First-principles data

According to hybrid DFT (HSE06), Lu2CuAu in Fm-3m (on the lattice of Y2CuAu) has a lowest optical phonon at the zone centre (negative if imaginary) of 48.35 cm⁻¹.
At the vdW-DF-cx level, CuAgCdSnS4 in I-4 shows a transverse speed of sound in a polycrystal of 1.807 km/s and an elastic Debye temperature of 215.0 K.
At the DFT (PBEsol) level, AlAgSe2O8 in C2/m shows a computed band gap of 1.28 eV.
According to DFT (PBEsol), scheelite-type SrMoO4 in I41/a (+3% biaxial strain in the (100) plane) (remark: without LO-TO splitting) has a highest zone-center phonon frequency of 883 cm-1. When unstrained SrMoO4 (I41/a) is measured, the highest zone-centre phonon is 888 cm⁻¹ (spontaneous Raman).
According to DFT (PBEsol), Hg3MgS2SeTe in Cm has a volume of 27.6 Å³/atom.
According to DFT (r2SCAN), SnRaF6 in R-3 (remark: without LO-TO splitting) has a highest zone-center phonon frequency of 571 cm-1.
According to r2SCAN+rVV10, Pb3BaO4 in I4mm (+1.5% uniaxial strain along [100], other dimensions held) has a computed band gap of 2.16 eV.
At the DFT (r2SCAN) level, BiLu2PO6 in R3m shows a density of 6.887 g/cm³, a mean distance to the nearest neighbour of 1.926 Å, a lattice constant a of 6.011 Å, a lattice constant c of 15.86 Å and a mean distance from the P site to its 3 nearest neighbours of 1.657 Å.
According to WC, L21 SnMnCo2 has a net magnetic moment of 1.26 μB/atom. As measured, it has a saturation moment per atom of 1.27 μB.
According to DFT (PBEsol), NiRuW2 in Pmm2 has a lowest optical phonon at the zone centre (negative if imaginary) of 82.56 cm⁻¹.
At the optB88-vdW level, Ta2C in Fd-3m (remark: doubtful: it includes the strain energy of another functional's geometry) shows a formation energy of -0.51 eV/atom. Experiment gives Ta2C (P-3m1) a formation enthalpy of -200 kJ/mol, or -0.692 eV per atom (give or take 0.033, derived from data at 1,740 to 1,900 K, at 298 K, from equilibrium pressures of CO).
At the hybrid DFT (HSE06) level, HfIrPtAu in Pmmm shows a density of states within about 0.2 eV of the Fermi level of 0.080 states/eV per atom, a shear modulus (Hill average) of 111.3 GPa, a Young's modulus (Hill average) of 289.0 GPa, a Poisson's ratio (Hill average) of 0.298, a longitudinal speed of sound in a polycrystal of 4.458 km/s and a transverse speed of sound in a polycrystal of 2.389 km/s.